{"compound": "scheelite-type BaWO4", "method": "rMS-RPBEl", "cell volume per atom [A^3/atom]": 17.8}
{"compound": "Zn2Ga2Sn2Sb5As", "space_group": "No. 5", "method": "r2SCAN meta-GGA", "cell volume per atom [A^3/atom]": 29.7}
{"compound": "MoNi2Al", "space_group": "No. 123", "method": "PET-OMat-S (machine-learned potential)", "cell volume per atom [A^3/atom]": 12.5}
{"compound": "W3Si4", "space_group": "I4/mmm", "method": "PET-OMat-S (machine-learned potential)", "cell volume per atom [A^3/atom]": 14.0}
{"compound": "SrMgAu2In2", "space_group": "No. 164", "method": "r2SCAN+SOC", "cell volume per atom [A^3/atom]": 24.1}
{"compound": "zinc-blende BeS", "space_group": "F-43m", "system": "-0.75% biaxial strain in the (110) plane", "method": "r2SCAN meta-GGA", "cell volume per atom [A^3/atom]": 14.3}
{"compound": "orthorhombic Cu2GeSe3", "space_group": "Imm2", "method": "r2SCAN meta-GGA", "cell volume per atom [A^3/atom]": 21.6, "experimental value": "Cu2GeSe3 (Cc): volume 21.48 Å³/atom (293 K, diffraction)"}
{"compound": "zincblende BeSe", "space_group": "No. 216", "method": "SevenNet-l3i5 (machine-learned potential)", "cell volume per atom [A^3/atom]": 17.4}
{"compound": "NiAu2CuSn2", "space_group": "No. 71", "system": "+2.25% strain applied along the [001] axis", "method": "PET-OMat-S (machine-learned potential)", "cell volume per atom [A^3/atom]": 18.3}
{"compound": "Ba2Zn2BiSbF2", "space_group": "No. 99", "method": "BLYP", "cell volume per atom [A^3/atom]": 26.9}
{"compound": "BaPdZn2Si", "space_group": "I4mm", "method": "rVV10", "cell volume per atom [A^3/atom]": 21.5}
{"compound": "ScGaAl2N4", "space_group": "Cmmm", "system": "at 8 GPa", "method": "PET-OMat-S (machine-learned potential)", "cell volume per atom [A^3/atom]": 9.3}
{"compound": "cubic Mg2Si", "system": "biaxially strained by +3% in the (110) plane", "method": "r2SCAN meta-GGA", "cell volume per atom [A^3/atom]": 22.3, "experimental value": "unstrained Mg2Si (Fm-3m): volume 21.22 Å³/atom (diffraction)"}
{"compound": "Zn3InAlSe3S3", "space_group": "No. 1", "method": "optB88-vdW", "cell volume per atom [A^3/atom]": 23.9}
{"compound": "CdMg3ZnS2Te3", "space_group": "Cm", "system": "-1.6% biaxial strain in the (001) plane", "method": "PBEsol+D3", "cell volume per atom [A^3/atom]": 27.3}
{"compound": "phase III KNO3", "method": "r2SCAN+D3(BJ)", "cell volume per atom [A^3/atom]": 14.4, "experimental value": "volume 15.92 Å³/atom (diffraction)"}